Sn2Co3CuS8 in Imm2 | HSE06 | theoretical band gap E_g: 0.0 eV
VCr2GaO6 in R3 | GW (G0W0 from r²SCAN) | theoretical band gap E_g: 1.8 eV
C24H30N8O6S2 in P-1 | r²SCAN+rVV10 | theoretical band gap E_g: 1.7 eV
SrLaAs2O8 in I-4 | HSE06 | theoretical band gap E_g: 0.0 eV
VZnO3 in P-1 | HSE06 | theoretical band gap E_g: 2.7 eV
IrBa3O6 in Fm-3m | r2SCAN | theoretical band gap E_g: 0.7 eV
KSeBr3 in P21/m | r²SCAN+rVV10 | theoretical band gap E_g: 2.0 eV
ZnCdTl2F6 in P4/mmm | HSE06 | theoretical band gap E_g: 5.1 eV
NaHgAs in Fddd | HSE06 | theoretical band gap E_g: 1.4 eV
AuRbGeS3 in C2/m | HSE06 | theoretical band gap E_g: 2.5 eV
La3ScAs5 in P63/mcm | r2SCAN | theoretical band gap E_g: 0.0 eV
CdHg2MgTe4 in I-42m | HSE06 | theoretical band gap E_g: 1.1 eV
ordered LaBr0.5Cl2.5 in Pm | HSE06 | theoretical band gap E_g: 5.4 eV
V6Si5 in Ibam | r2SCAN | theoretical band gap E_g: 0.0 eV
Al2InCsCl8 in R-3 | HSE06 | theoretical band gap E_g: 5.1 eV
Hf2C in P-3m1 | r2SCAN | theoretical band gap E_g: 0.0 eV
Np3TlCs4O12 in Im-3m | HSE06 | theoretical band gap E_g: 2.6 eV
Ce2Cs2O5 in C2/m | HSE06 | theoretical band gap E_g: 3.8 eV
CuMg2N in Cmcm | r2SCAN | theoretical band gap E_g: 0.0 eV
RbPbVS4 in P21/m | HSE06 | theoretical band gap E_g: 2.5 eV
Pu2Cl2F3 in C2/m | HSE06 | theoretical band gap E_g: 1.6 eV
RuMnMg2As2 in Ibam | HSE06 | theoretical band gap E_g: 0.0 eV
ilmenite-type MgGeO3 in R-3 | GW (G0W0 from r²SCAN) | theoretical band gap E_g: 7.0 eV; vs observed: MgGeO3 (Pbca): optical gap = 5.68 eV (polycrystal, 295 K, diffuse reflectance)
VTl2RbCl5 in Immm | r²SCAN+U+rVV10 | theoretical band gap E_g: 2.7 eV
TiMnCaSrO6 in P4mm | r²SCAN+U | theoretical band gap E_g: 0.7 eV
Tl2TeAt4 in I4/mmm | HSE06 | theoretical band gap E_g: 1.4 eV
vacancy-ordered double perovskite TiRb2Br6 | HSE06 | theoretical band gap E_g: 2.6 eV
NbPuBa2O6 in C2/m | r2SCAN | theoretical band gap E_g: 0.5 eV
InCuTeS in I212121 | HSE06 | theoretical band gap E_g: 0.8 eV
IrCuO4 in I41md | HSE06 | theoretical band gap E_g: 0.9 eV
Ir3ScB2 in P6/mmm | r2SCAN | theoretical band gap E_g: 0.0 eV
Na2SrV4O12 in P4/nbm | r2SCAN | theoretical band gap E_g: 3.4 eV